Crystal  Symmetry  Case  Theory  Remark  Largest spin moment on one atom [μB]  measured
CuMnO2  P-1  at 4.5 GPa  DFT-PBEsol  -  3.061  CuMnO2 (triclinic, magnetically ordered, P-1) at ambient pressure: ordered moment = 3.05 μB (powder, for Mn, earlier neutron diffraction)
Rb3Mn2CoF9  P63/mmc, No. 194  -  PBE+U  -  4.650  -
BaCoInF7  C2/c  -  DFT (r2SCAN)  -  2.750  -
Ba2HfMnO6  P4/mmm  -  hybrid DFT (HSE06)  not the ground state  2.708  -
Hf2ZrVS8  P-3m1, No. 164  -  PBE+D3(BJ)  -  1.069  -
K4Co3O5  P-1, No. 2  -  PBE+U  -  2.600  -
Ba2TiRuO6  Amm2, No. 38  -  DFT (r2SCAN)  doubtful  1.413  -
NbZr2Mo3N6  P3m1, No. 156  -  rVV10  doubtful  0.593  -